Simulation summary

Q: What does HSE06 give for ordered TaGa₀.₇₅Al₀.₂₅ (space group #25)?
A: The N(E) within ~0.2 eV of EF is 0.198 states/eV per atom.

Q: What does TPSS give for InB₃N₄ (space group #38) ((010) plane strained biaxially by -0.75%)?
A: The hole effective mass (harmonic mean over directions) is 0.382 mₑ, the strain energy per atom is 1.833 meV per atom and the average in-plane normal stress (+ tensile, − compressive) is -3.648 GPa.

Task: estimate the PBEsol result for FeOF (space group #92) (remark: not the ground state; doubtful).
Answer: bulk modulus K 92 GPa

Q: What does PET-OMat-S (machine-learned potential) give for InZnAgPd (space group #216)?
A: The bulk modulus K is 99 GPa.

Q: What does PBEsol give for Pd₄La₂P₃ (space group #119)?
A: The lowest Γ-point phonon frequency excluding acoustic modes (imaginary reported as negative) is 66.58 1/cm.

Q: What does PBEsol give for Al₃Cr₄Hf (space group #123) (remark: without LO-TO splitting)?
A: The top zone-centre optical mode is 320 1/cm.

Task: estimate the PBEsol result for Cu₃Co₄ (space group #166).
Answer: ΔHf 0.07 eV/atom

Q: What does HSE06 give for Ga₂Ni₂LaMg (space group #164) ((0001) in-plane biaxial strain of +2.4%, no out-of-plane cell relaxation)?
A: The N(E) within ~0.2 eV of EF is 0.433 states/eV per atom.

Task: estimate the HSE06 result for ZrNb2C2 (space group Immm) (remark: without LO-TO splitting).
Answer: top zone-centre optical mode 631 1/cm

Q: What does r2SCAN+rVV10 give for C₅FeO₅ (space group #15)?
A: The volume per atom is 14.7 Å3/atom.
When C5FeO5 (C2/c) is measured, the volume is 16.01 Å³/atom (diffraction).

Task: estimate the DD-PBE0 result for LiYO2 (space group P4/nmm).
Answer: theoretical direct band gap 3.683 eV

Task: estimate the vdW-DF-C09 result for orthorhombic perovskite TiBaO₃ ([010]–[100] shear strain: +4.5%) (remark: doubtful).
Answer: hole effective mass (harmonic mean over directions) 1.143 mₑ

Task: estimate the HSE06@PBE result for AlGa3O6 (space group R3) (+2% biaxial strain in the (0001) plane).
Answer: theoretical direct band gap 4.763 eV
As measured, Al0.5Ga1.5O3 (alloy, monoclinic beta, C2/m) has a band gap of 5.15 eV (film, XPS energy loss onset).

Q: What does HSE06 give for Fe2Pt5Zn (space group I4/mmm) (spins alternating (001) planes) (remark: doubtful: it includes the strain energy of another functional's geometry)?
A: The total energy with respect to the ferromagnetically initialised solution is -6.19 meV per Fe atom.

Q: What does PBEsol give for Pd₂Co (space group #63)?
A: The lowest Γ-point phonon frequency excluding acoustic modes (imaginary reported as negative) is 132.8 1/cm.

Task: estimate the optB88-vdW result for InPd₃Mg₄ (space group #123) (uniaxial strain ε = -1.2% along [001]).
Answer: N(E) within ~0.2 eV of EF 0.326 states/eV per atom

Q: What does HSE06 give for Bi₂CdS₄ (space group #12)?
A: The theoretical energy gap is 2.17 eV.

Q: What does r2SCAN give for ordered Ta₈Al₀.₅Ga₀.₅ (space group #12) (at 5 gigapascals)?
A: The volume per atom is 17.4 Å3/atom.

Q: What does PET-MAD-S 1.6 (machine-learned potential) give for V₂Hf₂C₃N (space group #166)?
A: The second-order elastic constant C44 is 192.6 GPa, the Voigt-Reuss-Hill Poisson ratio ν_VRH is 0.196, the longitudinal sound speed in the polycrystalline material is 6.862 km/s, the transverse wave speed cT in a polycrystalline solid is 4.220 km/s and the elastic Debye temperature θD is 632.3 K.

Task: estimate the LAK result for a sheet of ScSbSe3 (+1.6% biaxial strain in its plane) (remark: doubtful).
Answer: VBM depth below vacuum 6.75 eV

Q: What does HSEsol+SOC give for Ga₂Au₂Sr (space group #129) (at 2 gigapascals)?
A: The volume per atom is 20.2 Å3/atom.

Q: What does PBEsol give for Ru₈Pt (space group #139)?
A: The volume per atom is 13.5 Å3/atom.

Task: estimate the vdW-DF-cx result for MnTiTe₄ (space group #164).
Answer: magnetization M 0.47 Bohr magnetons per atom

Q: What does rVV10 give for XeC₂O₄F₂ (space group #12) (at 3 gigapascals)?
A: The volume per atom is 14.4 Å3/atom.